PBEsol predicts that CdSiH6 (R-3) has a density of electronic states g(E) within roughly 0.2 eV on either side of the Fermi level of 0.089 states/eV per atom, a G_Hill of 19.58 GPa, a VRH Young's modulus of 45.87 GPa, a C11 of 41.60 GPa, a C12 of 2.99 GPa and a C13 of 16.23 GPa.

MS2 gives K2NiF4-type SRO214 (at a pressure of 5 GPa) a density of electronic states g(E) within roughly 0.2 eV on either side of the Fermi level of 0.481 states/eV per atom.

PBEsol gives Cu3Fe2Co (Pm) (at 6 GPa) a density of electronic states g(E) within roughly 0.2 eV on either side of the Fermi level of 0.880 states/eV per atom, a spin polarization ratio near the Fermi energy of -51.31 % and a largest on-site spin moment of 2.329 μ_B.

rev-vdW-DF2+SOC predicts that Pt2Ag3 (I4/mmm) has a density of electronic states g(E) within roughly 0.2 eV on either side of the Fermi level of 0.529 states/eV per atom.

vdW-DF-cx gives TiZnBi (I4/mmm) a density of electronic states g(E) within roughly 0.2 eV on either side of the Fermi level of 0.668 states/eV per atom.

r²SCAN predicts that ZnSiSe (P3m1) (at a pressure of 1 GPa) has a density of electronic states g(E) within roughly 0.2 eV on either side of the Fermi level of 0.298 states/eV per atom and a mean carrier speed at the Fermi energy of 8.986 10⁵ m/s.

PBEsol gives ScTiPbN (P-3m1) a density of electronic states g(E) within roughly 0.2 eV on either side of the Fermi level of 0.452 states/eV per atom, a G_Hill of 74.59 GPa, a VRH Young's modulus of 185.8 GPa, a C11 of 244.2 GPa, a C12 of 86.45 GPa and a C13 of 54.64 GPa.

PBEsol predicts that cesium trichlorocobaltate(II) (P6_3/mmc) ((0001)-plane biaxial strain: +2.25%) has a density of electronic states g(E) within roughly 0.2 eV on either side of the Fermi level of 0.903 states/eV per atom, a spin polarization ratio near the Fermi energy of -98.28 %, a largest on-site spin moment of 2.434 μ_B, a strain energy per atom of 2.570 meV/atom and a half-trace of the in-plane stress tensor (compression negative) of 0.771 GPa. When unstrained CsCoCl3 (P63/mmc) is measured, the ordered moment is 3.11 μB (single crystal, for Co, neutron diffraction).

EV93 predicts that NaCl-type mercury(II) sulfide has a density of electronic states g(E) within roughly 0.2 eV on either side of the Fermi level of 0.444 states/eV per atom and a mean carrier speed at the Fermi energy of 4.818 10⁵ m/s.

PBEsol gives SrPd2SnP (I4mm) ((001)-plane biaxial strain: +1.2%) a density of electronic states g(E) within roughly 0.2 eV on either side of the Fermi level of 0.427 states/eV per atom, a strain energy per atom of 1.778 meV/atom and a half-trace of the in-plane stress tensor (compression negative) of 1.294 GPa.

HLE17 gives PtNb2Se6 (C2/m) (at a pressure of 1 GPa) a density of electronic states g(E) within roughly 0.2 eV on either side of the Fermi level of 0.167 states/eV per atom.

r²SCAN gives ScNi3B2 (P6/mmm) a density of electronic states g(E) within roughly 0.2 eV on either side of the Fermi level of 0.602 states/eV per atom.

LDA gives carborundum (P-4m2) ((001)-plane biaxial strain: -0.5%) a density of electronic states g(E) within roughly 0.2 eV on either side of the Fermi level of 0.247 states/eV per atom, a strain energy per atom of 0.522 meV/atom and a half-trace of the in-plane stress tensor (compression negative) of -1.305 GPa.

PBEsol predicts that Zn3MgO (Pm-3m) has a density of electronic states g(E) within roughly 0.2 eV on either side of the Fermi level of 0.342 states/eV per atom, a C11 of 74.56 GPa, a C12 of 81.61 GPa and a C44 of 22.38 GPa.

PBEsol gives Nb2MnIn (P4/mmm) ((001)-plane biaxial strain: -0.5%) a density of electronic states g(E) within roughly 0.2 eV on either side of the Fermi level of 0.747 states/eV per atom, a mean carrier speed at the Fermi energy of 3.451 10⁵ m/s, a strain energy per atom of 0.988 meV/atom and a half-trace of the in-plane stress tensor (compression negative) of -1.749 GPa.

v2-sregTM predicts that Zr2NiSbP (P63/mmc) (+2.4% biaxial strain in the (0001) plane) has a density of electronic states g(E) within roughly 0.2 eV on either side of the Fermi level of 0.483 states/eV per atom.

PBEsol predicts that Zn2Gd (Fd-3m) (-1% [110] uniaxial strain) has a density of electronic states g(E) within roughly 0.2 eV on either side of the Fermi level of 0.626 states/eV per atom, a largest on-site spin moment of 6.822 μ_B, a strain energy per atom of 0.698 meV/atom and a uniaxial stress σ (positive in tension) of -1.127 GPa.

PBEsol predicts that CoNi3Si4 (R3) (+3% biaxial strain in the (11-20) plane) has a density of electronic states g(E) within roughly 0.2 eV on either side of the Fermi level of 0.324 states/eV per atom, a strain energy per atom of 18.91 meV/atom and a half-trace of the in-plane stress tensor (compression negative) of 8.851 GPa.

HSE06 predicts that CaAu4In2Sn (R-3m) has a density of electronic states g(E) within roughly 0.2 eV on either side of the Fermi level of 0.319 states/eV per atom.

PBEsol+SOC gives PuRh2Si2 (I4/mmm) (remark: not the ground state) a density of electronic states g(E) within roughly 0.2 eV on either side of the Fermi level of 1.509 states/eV per atom, a largest on-site spin moment of 4.532 μ_B and a maximum absolute local orbital moment of 2.585 μ_B.

r2SCAN+rVV10 gives RhCu2 (Cmcm) a density of electronic states g(E) within roughly 0.2 eV on either side of the Fermi level of 1.001 states/eV per atom.

HSE06 gives L12 TiPd3 (Pm-3m) (remark: doubtful: the average over energy may be far from the value at the Fermi level itself, and can even change the other way) a density of electronic states g(E) within roughly 0.2 eV on either side of the Fermi level of 0.304 states/eV per atom and a mean carrier speed at the Fermi energy of 3.142 10⁵ m/s.

r²SCAN gives AlNi6Ga (P4/mmm) a density of electronic states g(E) within roughly 0.2 eV on either side of the Fermi level of 0.561 states/eV per atom, a spin polarization ratio near the Fermi energy of -62.12 % and a largest on-site spin moment of 0.360 μ_B.

PBEsol+SOC predicts that VFeCoGa (F-43m) has a density of electronic states g(E) within roughly 0.2 eV on either side of the Fermi level of 0.822 states/eV per atom, a largest on-site spin moment of 0.547 μ_B and a maximum absolute local orbital moment of 0.006 μ_B.